First-principles data

At the LDA level, MgZnO2 (space group P3m1) shows a theoretical smallest direct gap of 1.646 eV. Experimentally, MgZnO2 (alloy, P63mc) has a band gap of 4.5 eV (film).

At the HSE06@PBE level, ZrSiO4 (space group I41/amd) shows a theoretical smallest direct gap of 7.035 eV.

According to PBEsol, clinoenstatite-type MgGeO$_{3}$ has a theoretical smallest direct gap of 2.763 eV. When MgGeO3 (Pbca) is measured, the optical gap is 5.68 eV (polycrystal, 295 K, diffuse reflectance).

According to HSE06@PBE, PbSrZr$_{2}$O$_{6}$ (space group P4/mmm) has a theoretical smallest direct gap of 4.459 eV.

According to HSE06, KCuH$_{2}$O$_{2}$ (space group C2) (P = 2.5 GPa) has a theoretical smallest direct gap of 4.692 eV.

According to HSE06, Cd$_{3}$ZnSe$_{3}$Te (space group P3m1) has a theoretical smallest direct gap of 1.522 eV.

At the HSE06 level, Ga$_{2}$AlAs$_{2}$P (space group I$\bar{4}$m2) shows a theoretical smallest direct gap of 1.977 eV.

According to PBE, Cs$_{2}$LiInBr$_{6}$ (space group Fm$\bar{3}$m) (P = 1.5 GPa) has a theoretical smallest direct gap of 1.451 eV.